Simulation summary

| Formula | Symmetry | Case | Theory | Remark | Result | expt. |
|---|---|---|---|---|---|---|
| SnSSe | I2_12_12_1 | - | PET-MAD-S 1.6 (machine-learned potential) | - | formation enthalpy -0.41 eV per atom | - |
| MoVIr2 | P4/mmm | - | PET-OMat-S (machine-learned potential) | - | formation enthalpy -0.41 eV per atom | - |
| CsNaCdS2 | I-4m2 | - | TPSS | - | m_e* 0.27 m_0 | - |
| ZnAlGaSe2STe | P1 | - | optB88-vdW | - | cell volume per atom 25.5 A^3/atom | - |
| LaAuGa6 | P4/mmm | at 15 GPa | HSE | - | calculated energy gap 0.00 eV | - |
| zinc-blende cadmium(II) selenide | - | - | rVV10 | - | calculated energy gap 0.21 eV | band gap 1.7 eV (sphalerite, 300 K, direct) |
| La4Ti3O12 | R-3 | +1.2% biaxial strain in the (11-20) plane | GGA-PBEsol | - | static dielectric constant 69.2 | - |
| LiBTiO4 | I-4 | - | DD-r2SCANH | - | calculated direct band gap 7.253 eV | - |
| Ba2TlTaO6 | Fm-3m | - | DD-r2SCANH | - | calculated energy gap 4.64 eV | - |
| In5GaSb6 | P31m | - | r²SCAN | - | density 5.582 g/cm³; avg. NN distance r_NN 2.762 angstrom; lattice parameter a 7.918 angstrom; unit-cell parameter c 7.530 angstrom; ⟨d⟩ from the Sb site to its 4 NNs 2.809 angstrom | - |
| NaLa2TaO6 | P2_1/c | +1% uniaxial strain along [100] | HSE | - | calculated energy gap 5.70 eV | - |
| CsClF6 | R-3 | - | r2SCAN+D3(BJ)-ATM | - | wavenumber of the lowest-lying optical phonon at the Brillouin zone centre (negative if imaginary) 72.74 cm⁻¹; ⟨ε_∞⟩ 2.454; orientationally averaged refractive index in the long-wavelength limit 1.567; refractive index difference n_e − n_o 0.015 | - |
| SnSTe | I2_12_12_1 | -3% uniaxial strain along [100] | SevenNet-l3i5+D3(BJ) (machine-learned potential) | doubtful: it relaxed to a cell whose proportions differ from the given one's by over 8% | wavenumber of the lowest-lying optical phonon at the Brillouin zone centre (negative if imaginary) 11.07 cm⁻¹ | - |
| chromium disilicide | Fddd | +3% biaxial strain in the (001) plane | r²SCAN | - | strain energy per atom 20.60 meV per atom; average in-plane stress (tensile positive) 8.911 GPa | - |
| Lu4S3O4 | Amm2 | - | SevenNet-0+D3(BJ) (machine-learned potential) | - | formation enthalpy -3.07 eV per atom | - |
| Na2SnGeCl6 | R3 | - | r²SCAN | - | K_0 8 GPa | - |
| hafnon (hafnium(IV) silicate) | - | - | HSE | - | calculated direct band gap 7.562 eV | - |
| W2NbSb | P4_2/mmc | - | HSE | - | calculated energy gap 0.00 eV | - |
| Ga2AlN3 | I-4m2 | at 2.5 GPa | B3LYP | - | calculated energy gap 4.30 eV | Ga2AlN3 (alloy, P63mc): band gap 4.09 eV (film, photoluminescence peak) |
| SrInSnH | P3m1 | - | B3PW91 | - | calculated energy gap 1.23 eV | - |
| K2LiInBr2Cl4 | P1 | - | GGA-PBEsol | - | m_e* 0.87 m_0 | - |
| Be2GeSiP4 | I-4 | - | M06 | - | calculated direct band gap 2.727 eV | - |
| InGa2AlSb4 | C2/m | - | HSE | - | wavenumber of the lowest-lying optical phonon at the Brillouin zone centre (negative if imaginary) 31.18 cm⁻¹ | - |
| NbAl | P213 | - | r²SCAN | - | density of states N(E) averaged over approximately E_F ± 0.2 eV 0.777 states/eV per atom | - |